Experiment gives unstrained MoTe2 (P63/mmc) a smallest direct gap of 1.03 eV (room-temperature photoluminescence). HSE06 predicts that 2H-MoTe2 (P6_3/mmc) (applied [11-20]–[0001] shear of +2.4%) has a theoretical minimum vertical band gap of 1.420 eV. r2SCAN+SOC predicts that CaPdCuZn (R3m) has an atomic volume of 19.5 Å3/atom. HSE06 predicts that MgYPdAg (F-43m) has a N(E) within ~0.2 eV of E_F of 0.596 states/eV per atom and a mean Fermi velocity ⟨v_F⟩ of 6.786 10⁵ m/s. LDA predicts that MgCdSTe (R3m) has a theoretical minimum vertical band gap of 0.731 eV. vdW-DF2 predicts that HgZn3SeTe3 (R3m) has a lowest optical-branch frequency at the BZ center (negative for an imaginary mode) of 16.99 cm^-1. SCAN0 gives LiCdSeI (R3m) (lattice parameters set to LiHgSeI values) a theoretical minimum vertical band gap of 3.244 eV. r2SCAN gives VCr2 (C2/m) a mean Cr-site bond distance (CN = 8) of 2.482 Å. PBEsol gives Nb2MoRu4Cu (P4/mmm) a lowest optical-branch frequency at the BZ center (negative for an imaginary mode) of 73.05 cm^-1. LDA gives CaAl2Se3S (Ccc2) (remark: doubtful: it includes the strain energy of another functional's geometry) an energy of mixing ΔE_mix (reference states: CaAl2Se4 and CaAl2S4, both in space group Cccm) of 8.469 meV atom⁻¹. MACE-MPA-0 (machine-learned potential) gives ZnZr3O (Pm-3m) a highest zone-center phonon frequency of the computed cell of 504.2 cm^-1. r2SCAN predicts that CoV (Pm-3m) has a net magnetization of 0.99 μB per atom. rMS-RPBEl predicts that In3Al3NP5 (P3m1) has an atomic volume of 21.7 Å3/atom. SevenNet-0 (machine-learned potential) gives MgLaZnIn2 (I4mm) a lowest optical-branch frequency at the BZ center (negative for an imaginary mode) of 12.78 cm^-1. r2SCAN gives Ti6WMoC4 (R3m) an ab-plane electron-phonon resistivity at 300 K of 45.83 μΩ·cm, a c-axis resistivity due to electron-phonon scattering at 300 K of 66.09 μΩ·cm, an e-ph coupling constant of 0.604 and a mean free path l_e of conduction electrons at 300 K of 2.745 nm. PET-OMAD-S (machine-learned potential) predicts that ScLiZnAl (F-43m) has an enthalpy of formation of -0.30 eV/atom. HSE06 predicts that SnGe4Si (Imm2) (pressure: 4.5 GPa) has a theoretical minimum vertical band gap of 0.679 eV.